When Cu2HfTe3 (C2/m) is measured, the volume is 24.42 Å³/atom (diffraction). r²SCAN predicts that Cu2HfTe3 (C2/m) has an average volume per atom of 25.0 A^3/atom.
OFR2 predicts that Mg2Y3 (P4/mmm) (at 6 GPa) has an average volume per atom of 24.9 A^3/atom.
LDA gives GaAlSbAs (Pmm2) an average volume per atom of 25.3 A^3/atom.
PBEsol predicts that Ru4Ga (I4/m) has an average volume per atom of 13.5 A^3/atom.
PET-OMat-S (machine-learned potential) predicts that W2Mo2CrN5 (P-6m2) (P3m1 order with 18% unlike pairs) has an average volume per atom of 9.9 A^3/atom.
PBEsol gives Ga2Al6N4Sb3As (Cm) an average volume per atom of 18.1 A^3/atom.
r2SCAN+D3(BJ) predicts that C9H6FNO3Se (P-1) has an average volume per atom of 10.7 A^3/atom.
PBEsol gives U2Co3Si (P63/mmc) (+3.6% (0001) biaxial strain) an average volume per atom of 14.2 A^3/atom.
In experiments on RuAl (Pm-3m), the volume is 13.39 Å³/atom (diffraction). HISS predicts that B2 ruthenium aluminide (Pm-3m) has an average volume per atom of 13.0 A^3/atom.
As measured, unstrained Mn2AlB2 (Cmmm) has a volume of 9.35 Å³/atom (diffraction). HSE06 gives manganese aluminum boride MAB phase (Cmmm) (-1.2% (001) biaxial strain) an average volume per atom of 8.6 A^3/atom.
PBEsol gives Ta3TiMo2Pt2 (I4mm) an average volume per atom of 16.1 A^3/atom.
r²SCAN predicts that TlPbGeO3F (P-6m2) (at 15 GPa) has an average volume per atom of 16.3 A^3/atom.
r²SCAN predicts that Ag3TlGa2S6 (I-4) has an average volume per atom of 22.9 A^3/atom.
PBEsol gives Ti4RuAu (P4/mmm) (+3.6% uniaxial strain along [001]) an average volume per atom of 15.8 A^3/atom.
rev-vdW-DF2 predicts that ZrPt2SSe5 (Cm) has an average volume per atom of 22.2 A^3/atom.
PET-OMAD-S (machine-learned potential) gives BaCuSeF (P4/nmm) an average volume per atom of 19.7 A^3/atom.
Measurements on unstrained Ta2Co (I4/mcm) find a volume of 15.49 Å³/atom (diffraction). PBEsol gives Ta2Co (I4/mcm) (+3% uniaxial strain along [110]) an average volume per atom of 15.2 A^3/atom.
Experimentally, GaAs (F-43m) has a volume of 22.59 Å³/atom (diffraction). HSE06 gives SC16 gallium arsenide an average volume per atom of 21.1 A^3/atom.
PBEsol predicts that HfTi2N3 (C2/m) has an average volume per atom of 10.1 A^3/atom.
SOGGA11 gives Fe2CrMn (Fm-3m) an average volume per atom of 11.9 A^3/atom.
As measured, C5H5NO (P41212) at ambient pressure has a volume of 8.40 Å³/atom (295 K, diffraction). HSE06+D3 gives C5H5NO (P41212) (at 6 GPa) an average volume per atom of 7.4 A^3/atom.
PBEsol gives V4RhPt (F-43m) an average volume per atom of 13.2 A^3/atom.
PBEsol gives Y2MnIr4As3 (P-4m2) (remark: not the ground state) an average volume per atom of 17.0 A^3/atom.
Measurements on unstrained SrSnO3 (Pnma) find a volume of 13.13 Å³/atom (diffraction). PBEsol+D3(BJ) predicts that strontium stannate (Imma) (+3.6% axial strain in the [010] direction) has an average volume per atom of 13.6 A^3/atom.
PET-OMat-S (machine-learned potential) predicts that K3Ag2AuAs2 (P21/m) has an average volume per atom of 29.0 A^3/atom.
rev-vdW-DF2 predicts that lutetium sulfide (R-3m) has an average volume per atom of 24.8 A^3/atom.
As measured, C (Fd-3m) has a volume of 5.67 Å³/atom (323 K, diffraction). AIREBO (force field) predicts that carbon (Fd-3m) has an average volume per atom of 5.6 A^3/atom.
HISS+SOC gives Sc2PBi (P63/mmc) an average volume per atom of 22.4 A^3/atom.
MACE-MPA-0 (machine-learned potential) predicts that InAl3AsSb3 (Amm2) has an average volume per atom of 29.6 A^3/atom.
PET-MAD-S 1.6 (machine-learned potential) predicts that Ta3MoN2 (P3m1) (+3% biaxial strain in the (0001) plane) has an average volume per atom of 13.5 A^3/atom.
rMS-RPBEl gives RbAgSiH6 (P312) an average volume per atom of 15.0 A^3/atom.
In experiments on LaTaO4 (Cmc21) at ambient pressure, the volume is 13.72 Å³/atom (diffraction). PBEsol predicts that lanthanum tantalate (I41/a) (at 20 GPa) has an average volume per atom of 12.0 A^3/atom.